First-principles data

At the DFT-r2SCAN level, Sr2Cr2O5 (Pmmm) (moments aligned ferromagnetically) (remark: doubtful: the run may have ended in a false, metastable or unconverged electronic or spin state) shows a magnetic moment per atom of 0.6 μB/atom.
At the vdW-DF-C09 level, Mn7Ga2O6 (C2/m) shows a magnetic moment per atom of 1.7 μB/atom.
At the DFT-HSE06 level, Ce3GeN (Pm-3m) shows a magnetic moment per atom of 0.6 μB/atom.
At the MGGAC level, GdNi4In (F-43m) shows a magnetic moment per atom of 1.1 μB/atom. As measured, it has a saturation moment per atom of 1.15 μB (powder, 2 K, SQUID magnetometry).
According to DFT-HSE06, Ni3Co (P63/mmc) ((0001)-plane biaxial strain: -2.4%) has a magnetic moment per atom of 1.1 μB/atom. Experimentally, unstrained Ni3Co (alloy, Fm-3m) has a saturation moment per atom of 0.9625 μB (magnetic induction).
At the DFT-PBEsol level, a sheet of CuCl2 shows a magnetic moment per atom of 0.3 μB/atom.
According to TASK, Na2MnSnTe4 (P-4) has a magnetic moment per atom of 0.0 μB/atom.
At the vdW-DF2 level, NbCo2Si (Fm-3m) shows a magnetic moment per atom of 0.5 μB/atom.